Computed values

| crystal | symmetry | system | theory | remark | result | experiment |
|---|---|---|---|---|---|---|
| 3C-SiC | F-43m | +1.2% uniaxial strain along [001] | DFT (PBEsol) | without LO-TO splitting | ω_max(Γ) 783 cm-1 | unstrained SiC (3C (zinc blende), F-43m): highest zone-centre phonon = 797.5 cm⁻¹ (292 K, FTIR reflectance) |
| Y4Sc2InGaN8 | Pm | - | r2SCAN meta-GGA | doubtful: it includes the strain energy of another functional's geometry | enthalpy of formation -1.51 eV/atom | - |